First-principles data

TaTiCSi (Pmm2) was studied in PET-MAD-S 1.6 (machine-learned potential), where its mean atomic volume equals 14 Å3/atom. Within HSE, SnCr2Ge3 (Amm2) is found to have a transverse acoustic velocity vT in polycrystalline form of 3.575 km s⁻¹ and an elastic Debye temperature θD of 480.6 K. Within PET-MAD-S 1.6 (machine-learned potential), AlGa2N3 (P3m1) (pressure: 20 GPa) is found to have a mean atomic volume of 10 Å3/atom. Within MACE-MPA-0 (machine-learned potential), Ba3SiSeS3O (R3m) is found to have an elastic Debye temperature θD of 224.2 K. Sc4Se3O4 (Amm2) was studied in HSE, where its calculated density equals 4.755 g/cm³, its nearest-neighbor distance averaged over all atoms equals 2.217 Å, its unit-cell edge length a equals 8.017 Å, its unit-cell edge length b equals 3.579 Å, its cell parameter along the c axis equals 11.70 Å and its Sc-site bond length averaged over the 4 nearest neighbours equals 2.116 Å. NiCoAs (P4/nmm) was studied in vdW-DF2, where its mean atomic volume equals 14 Å3/atom. Within CAM-B3LYP+SOC, Al3GaSb2Bi2 (Fmm2) (uniaxial strain ε = -1% along [010]) (remark: without LO-TO splitting) is found to have a top zone-centre optical mode of 333 cm^-1. InOs2Ta (Fm-3m) was studied in r²SCAN (remark: without LO-TO splitting), where its top zone-centre optical mode equals 198 cm^-1. RuPSe (P21/c) (pressure: 6 GPa) was studied in PET-MAD-S 1.6 (machine-learned potential), where its mean atomic volume equals 16 Å3/atom. Nb2HfN3 (P-6m2) was studied in GGA-PBEsol, where its elastic tensor component C33 equals 633.3 GPa, its elastic tensor component C44 equals 168.3 GPa, its Poisson's ratio νH in the Hill approximation equals 0.253, its polycrystalline longitudinal sound velocity equals 7.362 km s⁻¹, its transverse acoustic velocity vT in polycrystalline form equals 4.236 km s⁻¹ and its elastic Debye temperature θD equals 634.9 K. Al3PdZr2 (R-3m) (uniaxial strain ε = +3% along [1-100]) was studied in r²SCAN, where its unit-cell edge length a equals 5.460 Å, its cell parameter along the c axis equals 12.52 Å, its calculated density equals 5.803 g/cm³, its nearest-neighbor distance averaged over all atoms equals 2.746 Å, its min. Al–1NN distance equals 2.598 Å and its longest Al–neighbour distance in the first coordination sphere equals 2.730 Å. Hg5Se4Te (R3m) (-1.2% uniaxial strain along [0001]) was studied in r²SCAN, where its strain energy Es equals 0.750 meV/atom and its σ (uniaxial, tension positive) equals -0.643 GPa. Mn2SrP2 (P-3m1) (in the unit cell of CaMn2P2) was studied in HSE (remark: doubtful: it relaxed to a cell whose proportions differ from the given one's by over 8%), where its computed energy band gap equals 0.0 eV. Ga3AlMg2O8 (R-3m) (applied [11-20]–[1-100] shear of +4.5%) was studied in GGA-PBEsol (remark: without LO-TO splitting), where its top zone-centre optical mode equals 693 cm^-1. Within WC, HfSr4Ge3O12 (P-1) (remark: doubtful) is found to have a hole conductivity effective mass (directional harmonic mean) of 1.256 m_e. In3Co2Nb3 (P-62m) was studied in MACE-MPA-0 (machine-learned potential), where its mean atomic volume equals 17 Å3/atom. Within PET-OMat-S (machine-learned potential), FeBaO3 (Pm-3m) (-2.25% (001) biaxial strain, out-of-plane dimension fixed) is found to have a lowest zone-center optical phonon frequency (negative if imaginary) of 179.4 cm^-1. Within MACE-MPA-0 (machine-learned potential), alpha-GeTe (R3m) (+1% uniaxial strain along [1-100], other dimensions held) is found to have a strain energy Es of 0.644 meV/atom and a σ (uniaxial, tension positive) of 0.716 GPa. Ni2CaP2 (Fmmm) (in the unit cell of SmNi2P2) was studied in PET-OMat-S (machine-learned potential), where its frequency of the highest optical mode at Γ in the computed cell equals 343.3 cm^-1. Fe3Mn2 (Fmmm) (pressure: 12 GPa) was studied in PET-OMat-S (machine-learned potential), where its mean atomic volume equals 10 Å3/atom. GaRhFeZr (F-43m) (pressure: 9 GPa) was studied in HSE (remark: without LO-TO splitting), where its top zone-centre optical mode equals 269 cm^-1. Within rigid-ion Morse (force field), ZnMgO2 (R3m) (+3.6% (10-10) biaxial strain, out-of-plane dimension fixed) is found to have a strain energy Es of 26.74 meV/atom and a half-trace of the in-plane stress tensor (compression negative) of 9.226 GPa. Ni2In-type SrF2 was studied in GGA-PBEsol, where its mean atomic volume equals 14 Å3/atom. In experiments on SrF2 (Fm-3m), the volume is 16.26 Å³/atom (diffraction). InKH2F4 (I422) was studied in vdW-DF2, where its enthalpy of formation equals -2.2 eV per atom.